Computed values

A neutral Al-on-In antisite in AlInO3 (space group R32) (40-atom cell) was studied in DFT (r2SCAN), where its calculated largest energy gap near the Fermi level equals 3.184 eV and its calculated occupied-unoccupied gap equals 3.184 eV.
As measured, Mo0.5W0.5Se2 (monolayer, P63/mmc) has an optical gap of 1.57 eV (monolayer, 300 K, photoluminescence). A neutral Mo vacancy in WMoSe4 (space group P-6m2) (under -1.2% of biaxial strain in the (0001) plane, 24-atom cell) was studied in r²SCAN+rVV10, where its calculated largest energy gap near the Fermi level equals 0.319 eV and its calculated occupied-unoccupied gap equals 0.000 eV.
Measurements on undoped MgTe (β, wurtzite, P63mc) find a band gap of 3.49 eV (direct). Br_Te in wurtzite magnesium telluride ((0001)-oriented, in-plane biaxial strain of -0.5%, 1 of 18 sites doped) was studied in hybrid DFT (HSE06), where its calculated largest energy gap near the Fermi level equals 2.591 eV, its calculated occupied-unoccupied gap equals 0.000 eV, its net spin magnetic moment per cell equals 1 μB and its maximum spin magnetic moment on a single atom equals 0.021 μB.
Cr_Ni in ilmenite nickel titanium oxide (sublattice concentration 1/8) was studied in DFT (r2SCAN) (remark: not the ground state), where its calculated largest energy gap near the Fermi level equals 2.044 eV and its calculated occupied-unoccupied gap equals 0.000 eV.
V_Si (q = 0) (site 1 of 2) in Ge3Si3N8 (space group C2) (28-atom supercell) was studied in PBE+D3, where its calculated largest energy gap near the Fermi level equals 2.160 eV and its calculated occupied-unoccupied gap equals 0.024 eV.
Ta_Nb in Ba3SrNb2O9 (space group P-3m1) (sublattice concentration 1/4) was studied in PBE0@PBE, where its calculated largest energy gap near the Fermi level equals 5.625 eV and its calculated occupied-unoccupied gap equals 5.625 eV.
V_P (q = 0) in TiPN3 (space group Amm2) (30-atom supercell) was studied in DFT (r2SCAN), where its calculated largest energy gap near the Fermi level equals 0.424 eV and its calculated occupied-unoccupied gap equals 0.424 eV.
In experiments on ZnSe (F-43m), the band gap is 2.7 eV (zincblende, 298 K). Within PBE+D3(BJ), zinc-blende ZnSe (space group F-43m) is found to have a calculated largest energy gap near the Fermi level of 1.149 eV and a calculated occupied-unoccupied gap of 1.149 eV.